According to PET-OMat-S (machine-learned potential), γ-TiAl [P4/mmm] (at a pressure of 2 GPa) has a volume of 16.0 Å³/atom.

At the DFT-LDA level, Cu1 Ga1 [P3m1] shows a volume of 13.4 Å³/atom.

At the PET-OMAD-S (machine-learned potential) level, wurtzite HgTe shows a volume of 34.6 Å³/atom. As measured, HgTe (F-43m) has a volume of 33.85 Å³/atom (diffraction).

According to DFT-LDA, Al1 In1 Se2 [I4/mcm] has a volume of 22.6 Å³/atom.